Compound & Symmetry & System & experimental value & Functional & Remark & Result \\
\hline
CoPt2Ni & R-3m & - & - & PBEsol & - & average DOS within approximately ±0.2 eV of the Fermi level 1.117 states/eV per atom; avg. Fermi velocity v$_F$ 3.624 10⁵ m/s; spin polarization near E$_F$ -61.12 %; largest atomic spin magnetic moment 1.919 μ_B \\
SrAg$_2$GeSi & I4mm, no. 107 & (100) surface plane, d$_{slab}$ = 6.6 Å & - & HSE06 & - & average DOS within approximately ±0.2 eV of the Fermi level 0.268 states/eV per atom \\
MnNi$_2$Zn intermetallic & I4/mmm, no. 139 & (100) surface plane, d$_{slab}$ = 5.6 Å & - & PBEsol & - & work function φ 4.6 eV \\
Zr$_4$CN$_3$ & P4/mmm, no. 123 & - & - & LDA & - & average DOS within approximately ±0.4 eV of the Fermi level 0.303 states/eV per atom \\
L10 AuCu & P4/mmm & Ti substituting for Cu, 1 in 16 & - & PBEsol & - & average DOS within approximately ±0.4 eV of the Fermi level 0.354 states/eV per atom \\
ordered GaTe$_{0.5}$Se$_{0.5}$ & P6$_3$mc, no. 186 & - & GaTe0.5Se0.5 (alloy, monoclinic, C2/m): band gap = 1.8 eV (nanostructure, photoluminescence) & r2SCAN+D3(BJ) & - & calculated lowest direct bandgap 0.902 eV \\
titanium antimonide Ti$_5$Sb & Cmmm, no. 65 & (100) surface plane, d$_{slab}$ = 12.0 Å & - & r2SCAN & - & surface energy 1.7 J m-2 \\
In2AlBSb4 & Cm & (010) surface, 10.7 Å film & - & PET-OMAD-S (machine-learned potential) & - & surface energy 0.3 J m-2 \\
ZrTiI4 & Cm & sheet, 1 layer & - & LDA & - & electron affinity χ 3.8 eV \\
Ti5Co3 & P63/mcm & neutral Ti interstitial, 32-atom cell & - & r2SCAN & - & average DOS within approximately ±0.4 eV of the Fermi level 0.887 states/eV per atom \\
half-Heusler VRuSb & F$\bar{4}$3m, no. 216 & (110) surface plane, d$_{slab}$ = 12.7 Å & - & HSE06 & doubtful: it includes the strain energy of another functional's geometry & surface energy 1.9 J m-2 \\
Ba$_2$Ir$_2$BGe$_2$ & C2/m, no. 12 & (010) surface plane, d$_{slab}$ = 6.4 Å & - & r2SCAN & - & average DOS within approximately ±0.2 eV of the Fermi level 0.375 states/eV per atom \\
Mo$_5$Cr$_4$ intermetallic & I4/mmm, no. 139 & - & - & r2SCAN & - & average DOS within approximately ±0.4 eV of the Fermi level 0.689 states/eV per atom \\
4H-plumbous iodide & - & 2D slab, N = 3 layers & PbI2 (P63mc): optical gap = 2.58 eV (nanostructure, 3 layers, 3 nm, 4 K, exciton photoluminescence peak wavelength) & PBEsol+D3 & - & calculated electronic band gap 2.3 eV \\
molybdenum(III) sulfide & P2$_1$/m, no. 11 & - & - & r2SCAN & - & average DOS within approximately ±0.4 eV of the Fermi level 0.379 states/eV per atom \\
tantalum molybdenum boride TaMo$_2$B$_2$ & P4/mbm, no. 127 & - & - & PBEsol+DMFT & - & largest long-lived d-shell local moment in the paramagnetic state 0.011 μ_B; largest instantaneous d-shell magnetic moment 1.709 μ_B; quasi-particle mass in units of the bare band mass 1.056 \\
Pd3In2As & Cmc21 & (100) surface, 5.8 Å film & - & PBEsol & doubtful: the cells may differ in a second way, such as a distortion that only some of them made, so their differences needn't come from the stated change & average DOS within approximately ±0.2 eV of the Fermi level 0.506 states/eV per atom \\
SiN$_2$ & Pa$\bar{3}$, no. 205 & Sb$_{\mathrm{Si}}$, 1 out of 8 & - & HSE06 & - & calculated largest spacing between adjacent energy levels near the Fermi level 3.163 eV; calculated HOMO-LUMO gap 0.836 eV; total magnetic moment per cell 1 μ_B; largest atomic spin magnetic moment 0.296 μ_B \\
ordered WSTe$_{0.5}$Se$_{0.5}$ & Imm2, no. 44 & - & - & LDA & doubtful: it includes the strain energy of another functional's geometry & ΔH$_f$ -0.6 eV atom⁻¹ \\
ordered In$_{0.25}$Ga$_{0.25}$Al$_{0.5}$Sb & P$\bar{4}$2m, no. 111 & Sb$_{\mathrm{i}}^{0}$, 32 atoms per supercell & - & r2SCAN+SOC & - & average DOS within approximately ±0.4 eV of the Fermi level 0.383 states/eV per atom \\
Nb$_6$CN$_2$ & P$\bar{3}$1m, no. 162 & (10$\bar{1}$0) surface plane, d$_{slab}$ = 9.2 Å & - & vdW-DF3-opt2 & doubtful: it includes the strain energy of another functional's geometry & surface energy 3.0 J m-2 \\
zirconium niobium oxide ZrNbO$_4$ & C2/m, no. 12 & - & - & r2SCAN & - & ΔH$_f$ -3.2 eV atom⁻¹ \\
1T'-tungsten(IV) telluride & P2$_1$/m, no. 11 & - & - & rev-vdW-DF2 & - & average DOS within approximately ±0.4 eV of the Fermi level 0.274 states/eV per atom \\
Sr$_2$MnTe$_2$F$_2$ & P$\bar{4}$m2, no. 115 & V$_{\mathrm{Sr}}^{0}$, 28 atoms per supercell & - & DSH & doubtful: the moment doesn't fit the electron count, so bands are partly filled on this k-mesh & calculated largest spacing between adjacent energy levels near the Fermi level 2.559 eV; calculated HOMO-LUMO gap 0.000 eV; total magnetic moment per cell 0.500 μ_B; largest atomic spin magnetic moment 4.609 μ_B \\